First-principles data

| Formula | Symmetry | Theory | Remark | Mean atomic volume [Å3/atom] | experiment |
|---|---|---|---|---|---|
| tetragonal CoFeSn4 | I422 | DFT-r2SCAN | doubtful | 19 | - |
| monoclinic Ag3AuZn | Cm | MACE-MPA-0 (machine-learned potential) | - | 17 | - |
| monoclinic GePd5 | C2/m | PET-MAD-S 1.6 (machine-learned potential) | - | 15 | - |
| Ta4C5 | I4/m | DFT-r2SCAN | - | 12 | - |
| Sr2Ni2SnSi3 | Cm | DFT-r2SCAN | - | 20 | - |
| tetragonal Br5InNa4 | I4/m | DFT-HSE06 | - | 29 | - |
| MgZnSe2 | Pmn21 | vdW-DF-cx | - | 25 | - |
| orthorhombic CoNi2 | Immm | MEAM (force field) | - | 11 | - |
| TaRh2Ga | P4/mmm | r2SCAN+D3(BJ)-ATM+SOC | - | 14 | - |
| Nb2MoSiGe | Pmc21 | DFT-HSE06 | - | 16 | - |
| orthorhombic MoSe4Ta | Pmma | r2SCAN+D3(BJ) | - | 21 | - |
| monoclinic KNO2 | P21/c | DFT-PBEsol | - | 18 | KNO2 (Cm): volume = 18.41 Å³/atom (diffraction) |
| hexagonal Au5Y3 | P-62m | DFT-PBEsol | - | 21 | - |
| pseudobrookite-type MgO5Ti2 | - | DFT-r2SCAN | - | 11 | volume = 11.37 Å³/atom (diffraction) |
| orthorhombic CaCdMg2Se3Te | Immm | r2SCANh | - | 24 | - |
| trigonal AsO6SbSr | P312 | DFT-r2SCAN | - | 14 | - |